Simulation summary

SrNb2O6 in P4/mmm, (001) in-plane biaxial strain of +1.5% / PBEsol / mean atomic volume: 13.9 A^3/atom [observed: unstrained SrNb2O6 (P21/c): volume = 13.18 Å³/atom (diffraction)]
WCu2Al in Fm-3m / MACE-MPA-0 (machine-learned potential) / mean atomic volume: 13.4 A^3/atom
CdHgS2 in P-4m2 / r2SCAN / mean atomic volume: 25.8 A^3/atom
SnSSe in P2/m, uniaxial [001] strain of +1% / PBE+D3(BJ) / mean atomic volume: 24.2 A^3/atom
tetragonal BiOI in P4/nmm / MACE-MPA-0+D3(BJ) (machine-learned potential) / mean atomic volume: 24.0 A^3/atom [observed: volume = 24.34 Å³/atom (295 K, diffraction)]
CSi3 in R3m / PBEsol / mean atomic volume: 14.3 A^3/atom
HfTiB4 in P6/mmm, uniaxial [0001] strain of +1.2% / MACE-MPA-0 (machine-learned potential) / mean atomic volume: 9.4 A^3/atom
A15 Cr3Si / PBEsol / mean atomic volume: 11.2 A^3/atom [observed: volume = 11.81 Å³/atom (diffraction)]
LuYAl2O6 in R32 / PET-MAD-S 1.6+D3(BJ) (machine-learned potential) / mean atomic volume: 9.9 A^3/atom
ZrTiGe2 in Pmn21 / PET-OMat-S (machine-learned potential) / mean atomic volume: 17.7 A^3/atom
HfTiGe2 in Pmn21 / PET-OMAD-S (machine-learned potential) / mean atomic volume: 16.7 A^3/atom
Ga2AlSbAs2 in Cm / r2SCAN / mean atomic volume: 24.8 A^3/atom
simple cubic Bi in Pm-3m / PBE / mean atomic volume: 35.2 A^3/atom [observed: Bi (R-3m): volume = 35.38 Å³/atom (diffraction)]
GeSi5N8 in Pm, +0.75% biaxial strain in the (001) plane / PBE / mean atomic volume: 11.1 A^3/atom
4H-Ge, (10-10) in-plane biaxial strain of +0.75% / Tersoff (force field) / mean atomic volume: 22.9 A^3/atom [observed: unstrained Ge (Fd-3m): volume = 22.63 Å³/atom (diffraction)]
Ga2AlP2Sb in P3m1 / LDA / mean atomic volume: 22.5 A^3/atom
AgCu2Sb in F-43m / rev-vdW-DF2 / mean atomic volume: 17.5 A^3/atom
CaRuO2Se in P4/mmm, at a pressure of 15 GPa / PBE / mean atomic volume: 14.5 A^3/atom
CoB in Pnma / LDA / mean atomic volume: 7.4 A^3/atom [observed: volume = 7.86 Å³/atom (diffraction)]
Sn2GeSiO8 in I-4, (100) in-plane biaxial strain of -0.75% / PET-OMat-S (machine-learned potential) / mean atomic volume: 10.4 A^3/atom
CaCu5-type YCu5 in P6/mmm / PBEsol / mean atomic volume: 14.3 A^3/atom [observed: volume = 14.81 Å³/atom (diffraction)]
antiperovskite Sr3NBi / CHGNet 0.3.0 (machine-learned potential) / mean atomic volume: 29.0 A^3/atom
Tl4Ga4SSe7 in P3m1 / r2SCAN+D3(BJ) / mean atomic volume: 27.1 A^3/atom
Cd2SnZnO4 in Pmm2 / MACE-MPA-0 (machine-learned potential) / mean atomic volume: 16.6 A^3/atom
Cu2In2SSe3 in C2 / LDA / mean atomic volume: 22.6 A^3/atom
In2AlSb3 in C2221 / PET-OMat-S (machine-learned potential) / mean atomic volume: 34.2 A^3/atom
BaTiO3 in Amm2 / PET-OMat-S+D3(BJ) (machine-learned potential) / mean atomic volume: 13.1 A^3/atom [observed: volume = 12.85 Å³/atom (diffraction)]
MnFeGaAs in P21, +1.5% biaxial strain in the (010) plane / PBEsol / mean atomic volume: 12.8 A^3/atom
CaTiO3 in P4mm / PBE / mean atomic volume: 12.7 A^3/atom [observed: CaTiO3 (Pnma): volume = 11.17 Å³/atom (298 K, diffraction)]
NiAgAl2 in R3m, (0001) in-plane biaxial strain of +3% / PW91 / mean atomic volume: 15.6 A^3/atom
ThNi2Si2 in I4/mmm / PET-OMat-S (machine-learned potential) / mean atomic volume: 15.9 A^3/atom [observed: volume = 15.87 Å³/atom (diffraction)]
CoAg3 in P-6m2, (0001) in-plane biaxial strain of -2% / PBE / mean atomic volume: 15.8 A^3/atom